First-principles data

- AlCrVSe4 (space group Pmc2_1, orthorhombic): r2SCAN meta-GGA calculated energy band gap 0.65 eV
- Na5Ni3O8 (space group C2/m, monoclinic): r2SCAN meta-GGA enthalpy of formation -1.34 eV/atom
- YPt3B (space group P4mm, tetragonal): r2SCAN meta-GGA enthalpy of formation -1.01 eV/atom
- Hf2SbO6 (space group P-1, triclinic): r2SCAN meta-GGA enthalpy of formation -2.94 eV/atom
- RbPdF3 (space group Pm-3m): r2SCAN meta-GGA D_calc 5.20 g/cm³, formation energy with respect to competing phases -36 meV/atom, atomization energy per atom 3.64 eV/atom; vs observed: density 5.2 g/cm³ (cubic perovskite, single crystal, X-ray)
- MnSeO3 (space group Pnma, orthorhombic): r2SCAN+U D_calc 4.87 g/cm³
- WOF4 (space group Pca21): r2SCAN meta-GGA enthalpy of formation -2.77 eV/atom; vs observed: WOF4 (monoclinic, C2/m): formation enthalpy -1394.5 kJ/mol (298 K)
- ZrTiSn (space group P6_3/mmc, hexagonal): r2SCAN meta-GGA D_calc 7.13 g/cm³, atomization energy per atom 5.03 eV/atom, density of states at the Fermi energy 0.24 per eV per atom
- CsAu2P (space group I4_1/amd, tetragonal): r2SCAN+rVV10 atomic volume 32.7 A^3/atom
- Ta7Os2Sn (space group R-3m, rhombohedral): r2SCAN meta-GGA D_calc 16.99 g/cm³, formation energy with respect to competing phases 114 meV/atom, atomization energy per atom 7.72 eV/atom, density of states at the Fermi energy 0.40 per eV per atom
- KCdCl3 (space group Pnma, orthorhombic): r2SCAN meta-GGA enthalpy of formation -1.76 eV/atom; vs observed: formation enthalpy -844.7 kJ/mol (298 K, quoted from Glushko's handbook)
- RbW3Se3 (space group P6_3/m, hexagonal): r2SCAN meta-GGA D_calc 8.33 g/cm³, formation energy with respect to competing phases 2 meV/atom